Simulation summary

Q: What does DFT (PBEsol) give for CdZr3Se in Cmcm?
A: The density of electronic states g(E) within roughly 0.2 eV on either side of the Fermi level is 0.817 states/eV per atom, the G<sub>H</sub> is 34.57 GPa, the isotropic Young's modulus in the Voigt–Reuss–Hill (VRH) scheme is 93.72 GPa, the ν (Hill average) is 0.355, the polycrystalline longitudinal elastic wave velocity v<sub>l</sub> is 4.640 km s⁻¹ and the shear sound speed (polycrystalline) is 2.198 km s⁻¹.

Task: estimate the DFT (PBEsol) result for Al<sub>3</sub>NiRu in P3m1.
Answer: density of electronic states g(E) within roughly 0.2 eV on either side of the Fermi level 0.622 states/eV per atom, G<sub>H</sub> 67.20 GPa, isotropic Young's modulus in the Voigt–Reuss–Hill (VRH) scheme 174.9 GPa, elastic stiffness c11 223.0 GPa, elastic stiffness c12 102.9 GPa and elastic stiffness c13 96.07 GPa

Task: estimate the DFT (PBEsol) result for beta-MnO2 in P42/mnm (+1.5% biaxial strain in the (001) plane, other dimensions held).
Answer: density of electronic states g(E) within roughly 0.2 eV on either side of the Fermi level 0.246 states/eV per atom, largest local spin magnetic moment μ<sub>spin</sub> 2.169 μB, strain energy 6.803 meV atom⁻¹ and half-trace of the in-plane stress tensor (compression negative) 7.777 GPa
Measurements on unstrained MnO2 (P42/mnm) find an ordered moment of 2.34 μB (for Mn).

Q: What does DFT (PBEsol) give for Co<sub>2</sub>NbGe<sub>2</sub> in I4/mmm?
A: The density of electronic states g(E) within roughly 0.2 eV on either side of the Fermi level is 0.620 states/eV per atom, the G<sub>H</sub> is 79.24 GPa, the isotropic Young's modulus in the Voigt–Reuss–Hill (VRH) scheme is 209.7 GPa, the elastic stiffness c11 is 283.2 GPa, the elastic stiffness c12 is 153.8 GPa and the elastic stiffness c13 is 145.6 GPa.